First-principles data

We ran vdW-DF-cx on Ni4Mg3In5 (space group P-43m) and found that its E_form is -0.1 eV atom⁻¹. We ran HSE06 on MgLa2YN (space group P4/mmm) and found that its E_form is -0.2 eV atom⁻¹. We ran HSE06 on Hf6Mo2WPd3 (space group Cmmm) and found that its E_form is -0.4 eV atom⁻¹. We ran RPA@r2SCAN on FeB4 (space group Immm) and found that its E_form is -0.1 eV atom⁻¹. When FeCu3 (space group P4/mmm) is calculated with PBEsol, the E_form is 0.2 eV atom⁻¹. We ran LDA on InAlO3 (space group Pm-3m) and found that its E_form is -2.1 eV atom⁻¹. When SnPbC2Si8 (space group P1) is calculated with LDA (remark: doubtful: it includes the strain energy of another functional's geometry), the E_form is 0.3 eV atom⁻¹. When In5GaSe3S3 (space group P3m1) is calculated with r2SCAN+D3(BJ), the E_form is -0.7 eV atom⁻¹. We ran BEEF-vdW on InAsSb2Se2Te4 (space group Pm) and found that its E_form is -0.1 eV atom⁻¹. We ran mBEEF on Ba3GeS5 (space group P-43m) and found that its E_form is -1.8 eV atom⁻¹. We ran HSE06 on ScPd5Sb (space group P4/mmm) and found that its E_form is -0.9 eV atom⁻¹. We ran HSE06+D3(BJ) on Re2MoS4Se2 (space group P-6m2) (remark: doubtful) and found that its E_form is -0.5 eV atom⁻¹. When Rb2SeCl6 (space group Fm-3m) is calculated with PBEsol, the E_form is -1.2 eV atom⁻¹. When AgAu3TeSe (space group Cm) is calculated with HSE06+D3(BJ) (remark: doubtful: it includes the strain energy of another functional's geometry), the E_form is 0.1 eV atom⁻¹. When Cs4AuI2Cl (space group P2/m) is calculated with mBEEF, the E_form is -1.6 eV atom⁻¹. When Al2AgCu5 (space group P4/mmm) is calculated with HSE06 (remark: doubtful: it includes the strain energy of another functional's geometry), the E_form is -0.1 eV atom⁻¹. When ZrPd2Ga (space group P6_3/mmc) is calculated with PBEsol, the E_form is -0.8 eV atom⁻¹. When SrMgTaPt2 (space group I-4m2) is calculated with HSE06, the E_form is -0.6 eV atom⁻¹. When IrPt5Ni3 (space group P31m) is calculated with HSE06, the E_form is -0.3 eV atom⁻¹. When La2Cu2GeSi (space group P4mm) is calculated with r2SCAN+SOC, the E_form is -0.6 eV atom⁻¹. When Ti2Ga3N5 (space group Imm2) is calculated with r2SCAN, the E_form is -0.9 eV atom⁻¹. When Ca6AgAuIn4 (space group I4/mmm) is calculated with r2SCAN, the E_form is -0.6 eV atom⁻¹. When CaSnO3 (calcium metastannate) (space group C2/m) is calculated with r2SCAN (remark: doubtful: it includes the strain energy of another functional's geometry), the E_form is -2.4 eV atom⁻¹. We ran PBEsol on LaAl3 (lanthanum trialuminide) (space group R-3m) and found that its E_form is -0.4 eV atom⁻¹. When LaAl3 (P63/mmc) is measured, the formation enthalpy is -176 kJ/mol (powder, direct calorimetry).